## MnFe₂Al intermetallic (space group P4/mmm)
PBEsol+DMFT results
calculated band gap: 0.00 eV

## CoPdAu₂Sn₄ intermetallic (space group C2/m)
SG4 results
calculated band gap: 0.00 eV

## ordered GaP₀.₆As₀.₄ (space group C2), +2.25% [010]/[001] shear strain
HSE06 results
calculated band gap: 1.94 eV
observed: unstrained GaP0.6As0.4 (alloy, F-43m): band gap = 2.1 eV (300 K)

## Zr3W3C5 (space group Cm), +2% biaxial strain in the (001) plane, other dimensions held
LAK results
calculated band gap: 0.00 eV

## Sr2Ir (space group C2/m)
HSE06 results
calculated band gap: 0.00 eV

## Hf₆GeAs₂ (space group P6̄2m), P6̄2m-ordered, unlike-pair fraction 50%
MVS results
calculated band gap: 0.00 eV

## ordered GeCdS₀.₅Te₁.₅ (space group P4/mmm)
HSE06 results
calculated band gap: 0.00 eV

## RuIr (space group P-3m1), -3% biaxial strain in the (0001) plane, other dimensions held
SCAN results
calculated band gap: 0.00 eV

## In2ZrI6 (space group R-3)
LDA results
calculated band gap: 1.32 eV

## europium platinum germanide EuPtGe₃ (space group I4mm)
LDA (VWN) results
calculated band gap: 0.00 eV

## sodium strontium rhodium fluoride NaSrRhF₆ (space group P312), +2.4% (0001) biaxial strain, out-of-plane dimension fixed
TASK results
calculated band gap: 2.77 eV

## KSiN5O2 (space group P21/c)
vdW-DF3-opt1 results
calculated band gap: 1.39 eV

## Ti3Re8Al (space group P3m1), +3% biaxial strain in the (0001) plane, other dimensions held
SOGGA results
calculated band gap: 0.00 eV

## Sr₂ZnPBi (space group Cmc2₁), at a pressure of 2 GPa
HSE06 results
calculated band gap: 0.37 eV

## SrMoO3 (space group Imma), +1.6% biaxial strain in the (001) plane, other dimensions held
HSE06 results
calculated band gap: 0.00 eV

## ScB₃N₄ (space group Amm2), Ima2-ordered
r2SCAN results
remark: doubtful: a label or description may not fit the structure that was computed
calculated band gap: 0.75 eV

## ordered SnTaTe₀.₂₅Se₀.₇₅ (space group I4mm), +2% (001) biaxial strain, out-of-plane dimension fixed
AM05 results
calculated band gap: 0.00 eV

## In₂CuPt₂MnTi₂ (space group P4̄m2), with the lattice vectors of Ti₂MnPt₂CuAl₂
r2SCAN results
calculated band gap: 0.00 eV

## LaAuSbBi (space group Pmm2)
r2SCAN results
calculated band gap: 0.00 eV

## ordered Hf₀.₅Zr₀.₅SiC₂ (space group P3m1), (0001)-plane biaxial strain: +4.5%
HLE17 results
calculated band gap: 1.56 eV

## ordered Tl₂S₀.₅Se₀.₅ (space group C2/m), (010)-plane biaxial strain: -2.4%
HSE06 results
calculated band gap: 0.00 eV

## Sc₂AuIn intermetallic (space group P4/mmm)
mBEEF results
calculated band gap: 0.00 eV

## FeAg₂ intermetallic (space group Pnma)
OFR2 results
calculated band gap: 0.00 eV

## PtSe₂O₈ (space group C2/m), with the lattice vectors of PtS₂O₈
rev-vdW-DF2 results
calculated band gap: 1.69 eV